r2SCAN+rVV10 run on Pb2SiGe2C [P3m1, trigonal] (remark: doubtful: it includes the strain energy of another functional's geometry) finished: E_f = 0.6 eV atom⁻¹
RPA@r2SCAN run on TiTaC2 [R3m, rhombohedral] finished: E_f = -0.6 eV atom⁻¹
DFT-r2SCAN run on Sc2Nb2O7 [C2/m, monoclinic] finished: E_f = -3.2 eV atom⁻¹
SevenNet-0 (machine-learned potential) run on Ba2CdSbO6 [Fm-3m, cubic] finished: E_f = -1.9 eV atom⁻¹
DFT-HSE06 run on HfZr3N [Pm-3m, cubic] (remark: doubtful: it includes the strain energy of another functional's geometry) finished: E_f = -0.7 eV atom⁻¹
MACE-MPA-0 (machine-learned potential) run on AgInSe2O8 [C2/m, monoclinic] finished: E_f = -0.9 eV atom⁻¹
AM05 run on Sc2AgZn [Cmcm, orthorhombic] finished: E_f = -0.3 eV atom⁻¹
DFT-r2SCAN run on NiSi [P63/mmc] finished: E_f = 0.0 eV atom⁻¹; vs experiment: NiSi (Pnma): formation enthalpy = -86.3 kJ/mol
DFT (LDA) run on Y4MnFeZn2C2 [I4/mmm] (remark: doubtful: it includes the strain energy of another functional's geometry) finished: E_f = -0.4 eV atom⁻¹
DFT-PBEsol run on ZrC [P6/mmm] finished: E_f = -0.2 eV atom⁻¹; vs experiment: ZrC (Fm-3m): formation enthalpy = -44.1 kcal/mol, or -0.956 eV/atom (298 K)
DFT-PBEsol run on ordered W0.5Mo0.5Co [Cmmm, orthorhombic] finished: E_f = 0.0 eV atom⁻¹
DFT (LDA) run on BiInSb2Se6 [R3m, rhombohedral] finished: E_f = -0.3 eV atom⁻¹
DFT-HSE06 run on LuAuSi [P63/mmc] (remark: doubtful: it includes the strain energy of another functional's geometry) finished: E_f = -0.8 eV atom⁻¹
PBEsol+SOC run on Mo2Sn3Sb [Fmm2] (remark: doubtful: it includes the strain energy of another functional's geometry) finished: E_f = -0.1 eV atom⁻¹
optB88-vdW run on BaPd2P2 [I4/mmm, tetragonal] finished: E_f = -0.8 eV atom⁻¹
WC run on CsBa2F5 [I4/mmm, tetragonal] finished: E_f = -3.6 eV atom⁻¹